We ran DFT (PBEsol) on Ru<sub>3</sub>Ag (Pm-3m, No. 221) (at the lattice parameters of Ru<sub>3</sub>Rh) and found that its minimum optical phonon frequency ω<sub>min</sub> at the Γ point (imaginary modes negative) is 136.2 cm⁻¹. We ran DFT (PBE) on Zr<sub>4</sub>CN<sub>3</sub> (R-3m, No. 166) ((10-10)-plane biaxial strain: +1.5%) and found that its near-Fermi-level density of states (DOS, window half-width ≈ 0.2 eV) is 0.297 states/eV per atom. We ran PET-OMAD-S (machine-learned potential) on Ga<sub>4</sub>AgAu (Pmn2<sub>1</sub>, No. 31) (remark: doubtful: it relaxed to a cell whose proportions differ from the given one's by over 8%; without LO-TO splitting) and found that its maximum zone-center phonon frequency (no LO-TO splitting) is 210 cm⁻¹. We ran DFT (PBEsol) on LiAuF6 (R-3) (+1.6% biaxial strain in the (0001) plane) and found that its lattice constant c is 13.50 angstrom, its ρ is 5.104 g cm⁻³, its mean nearest-neighbour distance is 1.928 angstrom, its shortest F–neighbor distance in the first coordination shell is 1.911 angstrom, its maximum distance from F to its first-shell neighbors is 2.049 angstrom and its lattice strain perpendicular to the (0001) planes is -1.092 %. In the lab, unstrained LiAuF6 (R-3) shows a = 4.995, c = 13.704 Å. When Bi<sub>3</sub>Ga<sub>2</sub>In (P3m1, No. 156) ((0001)-plane biaxial strain: +1.6%) is calculated with DFT (PBEsol), the near-Fermi-level density of states (DOS, window half-width ≈ 0.2 eV) is 0.129 states/eV per atom, the E(ε) − E(0) is 3.692 meV per atom and the direction-averaged in-plane stress σ<sub>ip</sub> (positive for tension) is 1.105 GPa. We ran AM05 on ZrMoCS (P-6m2) (+1% biaxial strain in the (0001) plane) and found that its near-Fermi-level density of states (DOS, window half-width ≈ 0.4 eV) is 0.518 states/eV per atom. We ran PBE+D3 on AlGaCu<sub>2</sub>O<sub>4</sub> (P2/m, No. 10) and found that its volume per atom is 10.7 A^3/atom. We ran r2SCAN+D3(BJ)-ATM on In<sub>3</sub>B<sub>5</sub>N<sub>8</sub> (P3m1, No. 156) and found that its near-Fermi-level density of states (DOS, window half-width ≈ 0.4 eV) is 0.238 states/eV per atom. We ran DFT (PBEsol) on ZnTlPt<sub>2</sub> (P4/mmm, No. 123) and found that its volume per atom is 16.3 A^3/atom. We ran DFT (PBEsol) on Al<sub>2</sub>CTe (R3m, No. 160) (sheared by +4.5% between the [1-100] and [0001] axes) and found that its minimum optical phonon frequency ω<sub>min</sub> at the Γ point (imaginary modes negative) is 106.1 cm⁻¹. We ran r2SCAN meta-GGA on Ga<sub>2</sub>B<sub>3</sub>N<sub>3</sub>P<sub>2</sub> (Cm, No. 8) and found that its mean radius of the first coordination shell around the gallium site is 1.953 angstrom. When PdCa<sub>4</sub>O<sub>6</sub> (R-3c, No. 167) ((0001)-plane biaxial strain: -1.2%) is calculated with r2SCAN meta-GGA, the length of lattice vector a is 9.187 angstrom, the lattice constant c is 11.31 angstrom, the ρ is 4.373 g cm⁻³, the mean nearest-neighbour distance is 2.158 angstrom, the shortest Pd–neighbor distance in the first coordination shell is 2.018 angstrom and the maximum distance from Pd to its first-shell neighbors is 2.018 angstrom. We ran RPBE on HfSnO<sub>4</sub> (Cmmm, No. 65) and found that its volume per atom is 13.2 A^3/atom. When MoTaS<sub>4</sub> (P-6m2, No. 187) is calculated with PBE+D3(BJ), the length of lattice vector a is 3.227 angstrom, the lattice constant c is 12.00 angstrom, the ρ is 6.217 g cm⁻³, the mean nearest-neighbour distance is 2.433 angstrom, the shortest Mo–neighbor distance in the first coordination shell is 2.415 angstrom and the maximum distance from Mo to its first-shell neighbors is 2.415 angstrom. We ran DFT (PBE) on FeCrB<sub>8</sub> (P2/m, No. 10) ((001)-plane biaxial strain: +2.4%) (remark: doubtful: the average over energy may be far from the value at the Fermi level itself, and can even change the other way) and found that its near-Fermi-level density of states (DOS, window half-width ≈ 0.2 eV) is 0.179 states/eV per atom. We ran AM05 on TiZrSr<sub>2</sub>O<sub>6</sub> (Fm-3m, No. 225) and found that its calculated VBM–CBM gap is 2.47 eV. When ZrHfS<sub>4</sub> (P-3m1, No. 164) ((0001)-plane biaxial strain: +0.8%) is calculated with GW (G₀W₀@PBE), the calculated smallest valence-to-conduction band gap at the same k-point is 2.348 eV. We ran DFT (PBEsol) on SiGe (P3m1) (+1.6% biaxial strain in the (0001) plane) and found that its volume per atom is 22.0 A^3/atom. When Ta2Nb3N5 (C2/m) is calculated with DFT (PBEsol), the volume per atom is 10.5 A^3/atom. We ran PET-OMat-S (machine-learned potential) on a two-dimensional crystal of Cr<sub>3</sub>InO<sub>4</sub>Cl<sub>4</sub> (+1.5% in-plane biaxial strain) and found that its E(ε) − E(0) is 4.538 meV per atom and its average in-plane stress σ<sub>2D</sub> (+ tensile, − compressive) is 2.120 N/m. We ran revPBE on InAl5P6 (Cm) (remark: doubtful: it includes the strain energy of another functional's geometry) and found that its E<sub>form</sub> is -0.56 eV per atom. When GaScO<sub>3</sub> (R32, No. 155) is calculated with DFT (PBE) (remark: without LO-TO splitting), the maximum zone-center phonon frequency (no LO-TO splitting) is 625 cm⁻¹. We ran DFT (PBEsol) on Ta2W3CN4 (Amm2) (+1% uniaxial strain along [001], other dimensions held) and found that its near-Fermi-level density of states (DOS, window half-width ≈ 0.2 eV) is 0.331 states/eV per atom, its E(ε) − E(0) is 2.195 meV per atom and its uniaxial stress (+ tensile, − compressive) is 6.747 GPa. When GaZr (P-6m2) is calculated with DFT (PBE), the near-Fermi-level density of states (DOS, window half-width ≈ 0.2 eV) is 1.218 states/eV per atom and the avg. Fermi velocity v<sub>F</sub> is 3.285 10⁵ m/s. We ran r2SCAN meta-GGA on TlKCl<sub>2</sub> (P-3m1, No. 164) and found that its Debye temperature from elastic wave velocities is 146.5 K. When delta-YH<sub>2</sub> (Fm-3m, No. 225) is calculated with DFT-LDA, the bulk modulus K is 92 GPa. Experiment gives YH2 (Fm-3m) a bulk modulus of 86.4 GPa. We ran PBE+D2 on Ge<sub>5</sub>SiN<sub>8</sub> (F-43m, No. 216) and found that its directionally averaged hole effective mass (harmonic mean) is 0.707 m_0. When W<sub>2</sub>Se<sub>3</sub>S (Cm, No. 8) ((001)-plane biaxial strain: +2.4%) is calculated with PET-OMAD-S+D3(BJ) (machine-learned potential), the E(ε) − E(0) is 17.16 meV per atom and the direction-averaged in-plane stress σ<sub>ip</sub> (positive for tension) is 6.026 GPa. When a two-dimensional crystal of Sn<sub>2</sub>SSe is calculated with r2SCAN meta-GGA (remark: doubtful: it relaxed to a cell whose proportions differ from the given one's by over 8%), the conduction band minimum below the vacuum level is 3.23 eV. We ran DFT (PBEsol) on Pd<sub>2</sub>Ag<sub>2</sub>Au (Aea2, No. 41) and found that its near-Fermi-level density of states (DOS, window half-width ≈ 0.2 eV) is 0.434 states/eV per atom. We ran GFN1-xTB (tight binding) on Ru11Pt (Pmm2) (+1.5% uniaxial strain along [100]) and found that its volume per atom is 14.5 A^3/atom. We ran PET-OMat-S (machine-learned potential) on monoclinic HfO2 (P21/c) (+4.5% biaxial strain in the (001) plane) and found that its E(ε) − E(0) is 53.73 meV per atom and its direction-averaged in-plane stress σ<sub>ip</sub> (positive for tension) is 15.22 GPa.